We ran PET-OMat-S (machine-learned potential) on MnRu3Ga4 (space group P4/mmm) and found that its cell volume per atom is 14 Å^3/atom. When La$_{4}$Y$_{2}$Ge$_{3}$Se$_{3}$ (space group Cm, No. 8) is calculated with PBEsol, the cell volume per atom is 27 Å^3/atom. When W$_{4}$S$_{4}$Te$_{3}$Se (space group Cm, No. 8) (uniaxial [010] strain of -0.8%) is calculated with rev-vdW-DF2, the cell volume per atom is 21 Å^3/atom. We ran HSE06 on Ni$_{2}$GeS$_{4}$ (space group Fd$\bar{3}$m, No. 227) (+3% (001) biaxial strain) (remark: doubtful: the cells may differ in a second way, such as a distortion that only some of them made, so their differences needn't come from the stated change) and found that its cell volume per atom is 16 Å^3/atom. We ran LDA on Ir2Ni2Ge3Si (space group Pm) (+1.5% biaxial strain in the (010) plane) and found that its cell volume per atom is 14 Å^3/atom. We ran TM on TaPt6Sn (space group P4/mmm) and found that its cell volume per atom is 16 Å^3/atom. We ran HSE06 on Sr$_{4}$PdAg$_{3}$ (space group R$\bar{3}$m, No. 166) and found that its cell volume per atom is 30 Å^3/atom. When C14H18Ag2Cl4N2 (space group C2/m) is calculated with r2SCAN+D3(BJ), the cell volume per atom is 11 Å^3/atom. When C6N6O3 (space group P21) (at 2 GPa) is calculated with r2SCAN+D3(BJ), the cell volume per atom is 11 Å^3/atom. We ran LDA on InAl$_{2}$As$_{3}$ (space group Imm2, No. 44) (uniaxial [001] strain of +2%) and found that its cell volume per atom is 24 Å^3/atom. When Cs2SiF6 (space group Fm-3m) is calculated with LDA, the cell volume per atom is 18 Å^3/atom. In the lab, it shows a volume of 19.52 Å³/atom (diffraction). When V$_{2}$MoGe$_{2}$ (space group P4/mbm, No. 127) (+1% (110) biaxial strain) is calculated with PBEsol, the cell volume per atom is 14 Å^3/atom. When CsIO$_{3}$ (space group R3m, No. 160) (-2.4% (0001) biaxial strain) is calculated with r²SCAN, the cell volume per atom is 20 Å^3/atom. In experiments on unstrained CsIO3 (R3m), the volume is 20.37 Å³/atom (296 K, diffraction). When Al3NbW2Ag2 (space group Pmm2) (at 3 GPa) is calculated with PBEsol, the cell volume per atom is 16 Å^3/atom. We ran r²SCAN on Pb$_{3}$SeTe$_{2}$ (space group P$\bar{3}$m1, No. 164) and found that its cell volume per atom is 33 Å^3/atom. When AuNi$_{2}$InSn$_{4}$ (space group P$\bar{3}$m1, No. 164) (-0.5% (11$\bar{2}$0) biaxial strain) is calculated with HSE12, the cell volume per atom is 20 Å^3/atom. We ran r²SCAN on Nb$_{6}$AlGa (space group Pm$\bar{3}$, No. 200) and found that its cell volume per atom is 17 Å^3/atom. When LuNi$_{4}$Cu$_{3}$O$_{12}$ (space group Im$\bar{3}$, No. 204) is calculated with SevenNet-0 (machine-learned potential), the cell volume per atom is 10 Å^3/atom. When MnNi$_{7}$ (space group P$\bar{6}$m2, No. 187) is calculated with PET-OMat-S (machine-learned potential), the cell volume per atom is 11 Å^3/atom. We ran HSE06 on YPdSi (space group P6$_{3}$/mmc, No. 194) and found that its cell volume per atom is 19 Å^3/atom. When ScAuGa (space group P$\bar{6}$m2, No. 187) is calculated with revTPSS, the cell volume per atom is 18 Å^3/atom. We ran r²SCAN on B2 CoGa (space group Pm-3m) (at 15 GPa) and found that its cell volume per atom is 11 Å^3/atom. Experiment gives CoGa (Pm-3m) at ambient pressure a volume of 11.92 Å³/atom (diffraction). We ran vdW-DF-cx on LiSeO$_{2}$F (space group P2$_{1}$/m, No. 11) and found that its cell volume per atom is 14 Å^3/atom. When Ag$_{6}$Cu (space group R$\bar{3}$, No. 148) is calculated with LDA, the cell volume per atom is 15 Å^3/atom.